Computed values

[r2SCAN] (001)-oriented LiBe₄P₃ surface in I4mm (remark: may be polar): surface energy = 0.37 J/m²
[r2SCAN] Li₂AgF₆ in P1̄: formation energy = -1.91 eV per atom
[HSE06] tetradymite-type Sb₂Te₂Se: calculated least direct gap = 0.35 eV; vs experiment: band gap = 0.34 eV (296 K, optical transmission)
[PBEsol] Mg₂Ta₈V₃Be₃₆C₃₀ in P4/mmm: magnetic moment = 0.00 μB per atom
[r2SCAN+U+rVV10] spinel Cu₂GeO₄ in I4₁/amd: magnetic moment = 0.00 μB per atom
[r2SCAN] (001)-oriented TiMo₂Fe₂Ru₄Zn₂Sb surface in I4/mmm: surface energy = 2.17 J/m²
[PBEsol, harmonic] Ni₄AlSi₃ in P6̄m2: lowest optical phonon at Γ (negative if imaginary) by PBEsol = 65 cm⁻¹, highest phonon at Γ without the LO shift by PBEsol = 406 cm⁻¹, lowest phonon among the waves that double the cell (negative if imaginary) by PBEsol = -6 cm⁻¹, top of the phonon spectrum by PBEsol = 434 cm⁻¹
[PBEsol+DMFT at 600 K with a fixed double counting] Nb₂Fe in Cmcm, double counting: fixed, bands: pbesol, kelvin: 600: magnetic ions' share of the states at the poorer edge of the gap by DMFT, taken as 0 if there is no gap or a wide band sets it = 0.00 %
[r2SCAN+rVV10] LiV₃Te₄ in P6₃/mmc: gain of a spin spiral over the lowest collinear order = 0.0 meV per magnetic atom, twist of the spin spiral = 0 ° per nm, angle from collinear of the spiral's nearest spins that turn = 0.00 °
[r2SCAN] Ba₄ScCrRu₂O₁₂ in P4/mmm: shear modulus = 103 GPa, Young's modulus = 256 GPa
[AFQMC on the volume (with the RPA's size correction)] YAlB₂O₆ in C2/c: volume by AFQMC = 8.61 Å³ per atom, correction by AFQMC to the volume = -0.1 %, bulk modulus by AFQMC = 228 GPa
[r2SCAN+rVV10] silicon dioxide in Cmcm, spin-restricted: volume = 13.7 Å³ per atom; vs experiment: SiO2 (P3221): volume = 12.56 Å³/atom (diffraction)
[r2SCAN+U] La4NiMn3O12 in R-3: volume = 11.9 Å³ per atom
[r2SCAN+rVV10] NaHg₄SbSe₃ in P4̄3m: volume = 29.0 Å³ per atom
[r2SCAN+rVV10] palladium aluminate in P2₁/c: formation energy = -2.52 eV per atom
[r2SCAN] FeIr₃ in Pm3̄m: shear modulus = 162 GPa, Young's modulus = 414 GPa